Calculated properties

We ran vdW-DF-C09 on Rh2NiGe in Fm-3m, cubic and found that its electronic density of states near the Fermi level (within about 0.2 eV) is 1.224 states/eV per atom, its avg. Fermi velocity v_F is 2.008 10⁵ m/s, its spin polarisation near the Fermi level is -56.87 % and its largest local magnetic moment (spin contribution) is 0.527 μB. When neutral Ni_Hf (next to 7 Hf, 4 Ni and 4 Ta) in Hf3TaNi2 in Fmm2, orthorhombic (36-atom supercell, elemental reference states) is calculated with DFT-LDA (remark: doubtful: it includes the strain energy of another functional's geometry), the E_f is 0.68 eV. We ran WC on Pb3SSe2(100) in P21/m, monoclinic (14.8 Å slab) and found that its electron affinity is 4.09 eV. We ran BEEF-vdW on YbRu2Si2(100) in I4/mmm, tetragonal (4.1 Å slab) (remark: 4f levels left out) and found that its theoretical electronic band gap is 0.00 eV. We ran r2SCAN meta-GGA on IrRhPd(10-10) in P-3m1, trigonal (9.4 Å slab) and found that its mean NN distance is 2.644 angstrom, its z_max − z_min of the slab's atomic positions is 8.601 angstrom and its minimum atomic pair distance r_min is 2.590 angstrom. When Cr_Nb in Nb2Cu3Si in P63/mmc, hexagonal (1/12 substitution) is calculated with MACE-MPA-0 (machine-learned potential), the ΔE_sub is 0.77 eV. When a neutral B vacancy (site 3 of 5) in Ga2B5N6As in Cm (42-atom cell) is calculated with HSE06 hybrid DFT, the theoretical energy gap between occupied and unoccupied states is 0.000 eV. We ran HSEsol on BaCuAs(001) in P213, cubic (16.5 Å slab) and found that its ionisation energy is 3.28 eV. When neutral V_N (next to 3 Sc and 3 Ti) in Sc5Ti3N8 in R-3m, rhombohedral (32-atom supercell, elemental reference states) is calculated with r²SCAN+D3(BJ), the E_f is 4.12 eV. When Ti3SnC in Pm-3m, cubic is calculated with vdW-DF-cx, the polycrystalline Poisson's ratio ν (Hill average) is 0.379, the longitudinal sound velocity v_l (polycrystalline) is 5.917 km/s, the polycrystalline shear wave velocity is 2.612 km/s and the Debye temperature derived from elastic moduli is 355.8 K. When the (100) surface of GdCuS2 in P21/c (12.5 Å film) is calculated with r2SCAN meta-GGA, the ionisation energy is 4.72 eV. When a neutral In-on-Mg antisite in Mg2In3 in R-3m (35-atom cell, In-rich) is calculated with PET-MAD-S 1.6 (machine-learned potential) (remark: doubtful: it relaxed to a cell whose proportions differ from the given one's by over 8%), the E_f is -0.01 eV. When Pt3Cu in R-3m is calculated with HSE06 hybrid DFT, the electronic density of states near the Fermi level (within about 0.2 eV) is 0.745 states/eV per atom and the avg. Fermi velocity v_F is 5.914 10⁵ m/s. We ran PET-MAD-S 1.6 (machine-learned potential) on LaAu(001) in Pnma, orthorhombic (5.9 Å slab) and found that its specific surface energy is 1.03 J m⁻². We ran HSE06 hybrid DFT on a neutral Bi-on-Au antisite in AuSnBi in F-43m (24-atom cell, from the pure elements) (remark: doubtful: it includes the strain energy of another functional's geometry) and found that its E_f is 1.04 eV. When neutral N_i in Nb2Ge in I4/mcm, tetragonal (supercell size: 24 atoms) is calculated with r2SCAN meta-GGA, the largest displacement magnitude among host-lattice atoms is 0.099 angstrom. We ran r²SCAN+SOC on the (101) surface of Fe8N in I4/mmm (4.1 Å film) (remark: doubtful: it includes the strain energy of another functional's geometry) and found that its specific surface energy is 2.56 J m⁻². We ran r²SCAN+SOC on neutral Re_Li in LiNbO3-type LiReO3 (40-atom supercell, elemental reference states) (remark: doubtful: it includes the strain energy of another functional's geometry) and found that its E_f is 4.47 eV. We ran DFT (PBEsol) on the (11-20) surface of Mo2Ru3Ni in P3m1 (6.8 Å film) and found that its theoretical electronic band gap is 0.00 eV. We ran r²SCAN+D3(BJ)-ATM on CaIrO4 in P21/c, monoclinic and found that its electronic density of states near the Fermi level (within about 0.4 eV) is 0.454 states/eV per atom, its spin polarisation near the Fermi level is 44.63 % and its largest local magnetic moment (spin contribution) is 0.419 μB. When BaPd2SnSb in P4/nmm, tetragonal is calculated with HISS, the theoretical electronic band gap is 0.00 eV. When O substituting for N (site 7 of 7) in Sc3In2Al2N7 in R3m (14.3% O) is calculated with r2SCAN meta-GGA, the a-axis length is 3.119 angstrom, the c-axis length is 55.95 angstrom, the mean dopant-site bond length (CN = 6) is 2.504 angstrom and the ΔV_atom/V_atom is 3.544 %. When Sc3Ru2NiSn3 in P-62m, hexagonal is calculated with r2SCAN meta-GGA, the formation energy is -0.62 eV/atom. When W2Cr(001) in Cmcm, orthorhombic (8.7 Å slab) is calculated with DFT-LDA, the electronic density of states near the Fermi level (within about 0.2 eV) is 0.972 states/eV per atom. When neutral Ga_Rh in YRhGa in Pnma, orthorhombic (supercell size: 24 atoms) is calculated with SG4, the electronic density of states near the Fermi level (within about 0.4 eV) is 0.554 states/eV per atom. We ran HSE06 hybrid DFT on W_V in Ti3VC2P2 in P3m1, trigonal (1/4 substitution) and found that its electronic density of states near the Fermi level (within about 0.4 eV) is 0.272 states/eV per atom. We ran r2SCAN meta-GGA on a (0001)-oriented film of Pd3Cu (about 9 Å thick, with gold in place of the outermost copper) and found that its electron work function is 5.28 eV. When a (001) film of Au3Ga2Al (about 10 Å thick ({001} on the underlying tetragonal axes)) is calculated with HSE06 hybrid DFT, the theoretical electronic band gap is 0.00 eV. When Pt5Ni in P-62m, hexagonal is calculated with HISS, the theoretical electronic band gap is 0.00 eV. We ran DFT (PBEsol) on the (100) surface of LaNb2Al4 in I4/mmm (3.5 Å film) and found that its specific surface energy is 1.86 J m⁻². When Bi4Te3S3 in Pmn21, orthorhombic is calculated with r²SCAN+D3(BJ), the theoretical electronic band gap is 0.93 eV. As measured, Bi2Te1.5S1.5 (alloy, R-3m) has a band gap of 0.2 eV (ARPES at 10-80 K). We ran DFT (PBEsol) on AgSnGeSe4 in C2, monoclinic and found that its electronic density of states near the Fermi level (within about 0.4 eV) is 0.364 states/eV per atom.